With MACE-MPA-0 (machine-learned potential), we obtain for ordered In$_{0.5}$Al$_{1.5}$O$_{3}$ (Cm) an atomic volume of 10.9 Å³ per atom.

Calculations on the neutral point defect $\mathrm{V_{Cl}}$ in hexagonal lanthanum trichloride (P6$_{3}$/m) (supercell size: 24 atoms) with HSE06@PBE yield a calculated widest DOS gap near the Fermi level E$_{F}$ of 4.800 eV, a calculated highest occupied to lowest unoccupied eigenvalue gap of 1.824 eV, a net spin magnetisation per cell of 1 Bohr magnetons and a largest atomic spin magnetic moment of 0.098 Bohr magnetons. When undoped LaCl3 (P63/m) is measured, the band gap is 7.0 eV.

With r²SCAN+rVV10, we obtain for Sn$_{2}$PbGe$_{5}$Te$_{2}$Se$_{6}$ (Cm) a harmonic average of the effective mass of holes over crystal directions of 0.537 m_e.

With DFT-PBE, we obtain for a (110) slab of L10 NiPd (film 9.6 angstroms in thickness) a surface energy of 1.69 J m-2.